How well do first-principles methods describe EuNi2P4 (Fddd)?

Band gap. Calculations give 0.00 eV with DFT-r2SCAN and 0.00 eV with r2SCAN+rVV10. In the lab it is 0 eV (metallic, no gap).